Computed values

Calculations on monoclinic NiV2S4 (001) [No. 12] (film 15.6 angstroms in thickness) with DFT (PBEsol) yield a surface energy of 1.81 J/m^2. Calculations on tetragonal IrIn2 (101) [No. 140] (film 6.4 angstroms in thickness) with DFT (PBEsol) yield a surface energy of 0.99 J/m^2. With DFT (PBEsol), we obtain for rhombohedral IrRh2Pt (10-10) [No. 166] (film 7.8 angstroms in thickness) a N(E) within ~0.2 eV of EF of 1.582 states/eV per atom. With rVV10, we obtain for Nb2W2S5Se3 [Pm] a N(E) within ~0.4 eV of EF of 0.549 states/eV per atom. With vdW-DF-cx, we obtain for orthorhombic ScCo2Ga3 [No. 63] a N(E) within ~0.4 eV of EF of 0.586 states/eV per atom. With TM, we obtain for tetragonal CaNiSiGe2 (100) [No. 107] (film 8.4 angstroms in thickness) (remark: doubtful: it includes the strain energy of another functional's geometry) a surface energy of 1.10 J/m^2. Calculations on Ba2Mg2P2O [I4/mmm] with r2SCAN meta-GGA yield an atomic volume of 22.4 Å³/atom. Calculations on cubic Cu4Cd3SnBi4 [No. 215] with MS-PBEl yield an atomic volume of 22.8 Å³/atom. Calculations on hexagonal SrPdIn (10-10) [No. 189] (film 13.0 angstroms in thickness) with PET-MAD-S 1.6 (machine-learned potential) yield a surface energy of 0.81 J/m^2. Calculations on a neutral B-on-Ni antisite in Mg2Ni3B [R-3m] (24-atom cell) with HSE06 hybrid DFT yield a N(E) within ~0.4 eV of EF of 0.266 states/eV per atom. Calculations on the point defect Cl_F in ReO3-type ScF3 (substitution level 1/24) with HSE06 hybrid DFT yield a ΔE_sub of 3.12 eV. Calculations on monoclinic Cd3ZnS3Te (010) [No. 8] (film 8.3 angstroms in thickness) with PET-MAD-S 1.6 (machine-learned potential) yield a surface energy of 0.26 J/m^2. Calculations on Ge3SnSi4 [Cm] with rSCAN (remark: doubtful: it includes the strain energy of another functional's geometry) yield a ΔHf of 0.05 eV/atom. Calculations on monoclinic MgCuInTe3 [No. 8] with MS0 (remark: doubtful: it includes the strain energy of another functional's geometry) yield a ΔHf of -0.49 eV/atom. With rVV10, we obtain for the neutral point defect V_Se (site 3 of 9) in trigonal Sn2Pt3SSe9 [No. 156] (supercell size: 45 atoms, reference: pure elements) an energy of formation of 1.90 eV. Calculations on rhombohedral BaLa2Co (11-20) [No. 160] (film 6.1 angstroms in thickness) with HSE06 hybrid DFT yield a theoretical bandgap of 0.00 eV. With PET-OMat-S (machine-learned potential), we obtain for trigonal HfNb7Al2C6 [No. 156] an elastic stiffness constant C44 of 145.4 GPa and a Poisson's ratio νH in the Hill approximation of 0.229. Calculations on the point defect As_S in a sheet of TaS2 (doped with 4.17% arsenic) with DFT (PBEsol) (remark: doubtful: the cells may differ in a second way, such as a distortion that only some of them made, so their differences needn't come from the stated change) yield a N(E) within ~0.4 eV of EF of 0.579 states/eV per atom. Calculations on tetragonal Zr2Co2Au [No. 127] with PBEsol+DMFT yield a largest persistent d-electron local moment in the paramagnet of 0.205 Bohr magnetons and a max. instantaneous d moment of 1.419 Bohr magnetons. Calculations on the neutral point defect V_Ge (site 2 of 2) in monoclinic Si4C3Ge [No. 6] (supercell size: 32 atoms, reference: pure elements) with r2SCAN meta-GGA (remark: doubtful) yield an energy of formation of 0.20 eV. Calculations on the neutral point defect Si_i in orthorhombic Sc2SiS [No. 63] (32-atom supercell) with HISS yield a N(E) within ~0.4 eV of EF of 0.347 states/eV per atom. With r2SCAN meta-GGA, we obtain for the (010) surface of CsSnF2Br [Cm] (3.6 Å film) (remark: doubtful: it includes the strain energy of another functional's geometry) a surface energy of 0.14 J/m^2. With DFT-LDA, we obtain for Ru substituting for Si in Ba3SiO5 [I4/mcm] (1 in 4) (remark: doubtful) a theoretical width of the largest electronic gap close to EF of 0.750 eV. Calculations on the neutral point defect V_Zn (next to 2 La, 1 Rh and 9 Zn) in triclinic LaRhZn11 [No. 2] (supercell size: 26 atoms, reference: pure elements) with SOGGA (remark: doubtful: it includes the strain energy of another functional's geometry) yield an energy of formation of 1.30 eV. With DFT (PBEsol), we obtain for hexagonal TaPd3 [No. 194] a ΔHf of -0.49 eV/atom. Measurements on TaPd3 (I4/mmm) find a formation enthalpy of -144.4 kJ/mol (direct synthesis calorimetry at 1473 K). Calculations on Si substituting for Ge in FeAl6Ge2 [P31m] (1 in 12) with r2SCAN+SOC (remark: doubtful: the cells may differ in a second way, such as a distortion that only some of them made, so their differences needn't come from the stated change) yield a N(E) within ~0.4 eV of EF of 0.259 states/eV per atom. Calculations on a (110)-oriented film of ZrRhCuIn (~9 Å thick) with DFT (PBEsol) yield a work function of 4.04 eV. Calculations on NaTlO2 [I41/amd] with HSE06 hybrid DFT yield a theoretical lowest direct band-gap energy E_dir of 2.690 eV. With HSE06 hybrid DFT, we obtain for In substituting for Ge in LaAuGe [P-6m2] (1 in 12) a N(E) within ~0.4 eV of EF of 0.447 states/eV per atom. With DFT-LDA, we obtain for the (001) surface of Cr4Ni [Fmmm] (9.9 Å film) a work function of 4.51 eV. With r2SCAN+SOC, we obtain for tetragonal NbW (110) [No. 129] (film 11.2 angstroms in thickness) a work function of 3.83 eV. Calculations on a neutral Ti vacancy in ScTiSnN [P63mc] (32-atom cell) with HSE06 hybrid DFT yield a N(E) within ~0.4 eV of EF of 0.316 states/eV per atom.